DFT results

| compound | symmetry | measured | method | volume [A^3/atom] |
|---|---|---|---|---|
| Cd2 Se1 Te1 | Cm | - | Stillinger-Weber (force field) | 30.7 |
| Ta4N5 (tantalum nitride) | I4/m | - | DFT (r2SCAN) | 11.2 |
| intermetallic Mg2Sc2RhAg3 | I4/mmm | - | hybrid DFT (HSE06) | 18.3 |
| 1T-SnSe2 | - | volume = 25.73 Å³/atom (diffraction) | r2SCAN+rVV10 | 26.3 |